DFT results

Formula; Symmetry; Theory; Heat of formation [eV per atom]; observed
B33 HfPt; Cmcm, #63; r²SCAN; -1.2; formation enthalpy = -226 kJ/mol (experimental value quoted from Gachon et al.)
Ga3 O5 Rb1; R-3c, #167; r²SCAN; -2.0; -
Cu8 La7 O16 Rh1; P-1, #2; r²SCAN; -2.2; -
S3 Sc1 Se1 Si1 Tl1; P21, #4; r²SCAN; -1.2; -
Zr2Au2C; P-3m1; r²SCAN; -0.7; -
Li1 Pt3; I4/mmm, #139; r²SCAN; -0.3; -
Cu1 K2 O8 V2; P4bm, #100; r2SCAN+U; -1.9; -
HgI2; Ibam; HSE06+D3; -0.3; HgI2 (tetragonal, P42/nmc): formation enthalpy = -105.4 kJ/mol (298 K)